Within rev-vdW-DF2, SrO [P4/nmm] (remark: doubtful: the cell is unstable against strain in DFT) is found to have a Young's modulus (Hill average) of 78.27 GPa and a Poisson's ratio (Hill average) of 0.198. Experiment gives SrO (Fm-3m) a Poisson's ratio of 0.235 (isotropic average of measured elastic constants). Experiment gives SrO (cubic, Fm-3m) a Young's modulus of 143 GPa (polycrystal, 293 K, isotropic average from single-crystal data).

Within PBE, beta-Sc is found to have a Young's modulus (Hill average) of 32.09 GPa and a Poisson's ratio (Hill average) of 0.399. In experiments on Sc (P63/mmc), the Young's modulus is 75.5 GPa (296 K, low reliability). In experiments on Sc (hcp, α, P63/mmc), the Poisson's ratio is 0.279 (298 K).